DFT-r2SCAN predicts that monoclinic Ni₈OSe₁₅ in Cm has a largest local moment of 1.26 μB.

r2SCAN+rVV10 gives monoclinic DyY₃S₆ in P2₁/m a volume per atom of 21.3 Å³ per atom.

DFT-r2SCAN gives the (001) surface of Ca4Hf3O10 in Pbca a surface formation energy of 0.99 J/m2.

r2SCAN+rVV10 gives triclinic Na₅Li(C₂O₄)₃ in P1 a crystal density of 2.41 g/cm3, a ΔE vs. competing phases of 36 meV/atom and a cohesive energy (E_coh) of 5.34 eV per atom.

a search for surface states (r2SCAN+rVV10) gives AgAlTe2 in I-42d (remark: may differ on a face or cut of like energy) a calculated total extent of surface states into the band gap of 0.03 eV, a calculated extension of filled surface states into the gap from the valence band edge of 0.00 eV and a calculated in-gap extent of unoccupied surface states below the bulk CBM of 0.03 eV.

DFT-r2SCAN gives trigonal YAlAs₂ in P3m1 a net magnetic moment μ of 0.00 Bohr magnetons per atom.

DFT-r2SCAN predicts that Nd3MnSi5 in P-62m has a volume per atom of 20.7 Å³ per atom.

DFT-HSE06 gives rhombohedral Ba₂ZnWO₆ in R-3m a calculated Eg^dir of 4.56 eV.

DFT-HSE06 gives tetragonal SrAu₂O₄ in I4₁/a a calculated Eg^dir of 3.27 eV.

DFT-r2SCAN predicts that the (211) surface of Ag24TaO4(PO4)7 in I23 has a surface formation energy of 0.52 J/m2.

r2SCAN+rVV10 predicts that LiHg2InTe4 in I-42m has a calculated electronic band gap of 0.81 eV.

DFT-r2SCAN gives tetragonal Sm₂ScAu₃Sb₄ in I-42d (remark: 4f moments left out) a net magnetic moment μ of 0.00 Bohr magnetons per atom.

DFT-HSE06 gives AuThN in P4/nmm a calculated electronic band gap of 0.00 eV.

DFT-HSE06 gives rhombohedral Na₃LiSi₃B₉ in R-3m a calculated electronic band gap of 1.90 eV.

DFT-HSE06 predicts that orthorhombic ZnSn₂O₅ in Cmcm has a net magnetic moment μ of 0.00 Bohr magnetons per atom.

DFT-r2SCAN gives rhombohedral V₂CN in R-3m a net magnetic moment μ of 0.00 Bohr magnetons per atom.

DFT-r2SCAN predicts that triclinic Ca₂₀Si₈O₃₃(CO₃)₃ in P1 has a volume per atom of 13.3 Å³ per atom.

a hydrogen-like model (on r2SCAN's band mass) predicts that Kᵢ in orthorhombic BaYScO₄ in Pnma (remark: a hydrogen-like estimate) has a defect donor level below the conduction band edge of 0.02 eV and a deepest defect transition level, from the nearer of the VBM and CBM of 0.02 eV.

DFT-r2SCAN predicts that the (10-11) surface of TlNbO3 in R3m has a surface formation energy of 0.50 J/m2.

r2SCAN+rVV10 predicts that 2H-VSe2 in P63/mmc has a bulk modulus of 43 GPa. In experiments on VSe2 (1T trigonal, P-3m1), the bulk modulus is 46.5 GPa (300 K, high-pressure powder x-ray diffraction).

DFT-r2SCAN gives KGaF4 in Pnma a volume per atom of 14.5 Å³ per atom. Experimentally, it has a volume of 14.56 Å³/atom (diffraction).

DFT-r2SCAN gives the (010) surface of BiIn2O3F3 in P21/c an ionization potential of 4.91 eV.

DFT-HSE06 predicts that hexagonal Mg₂W₃O₈ in P6₃mc has a calculated electronic band gap of 3.04 eV.

DFT-r2SCAN gives trigonal Li₃₂Hf₁₆AsN₃₁ in P3m1 a crystal density of 7.34 g/cm3, a ΔE vs. competing phases of 50 meV/atom and a cohesive energy (E_coh) of 5.11 eV per atom.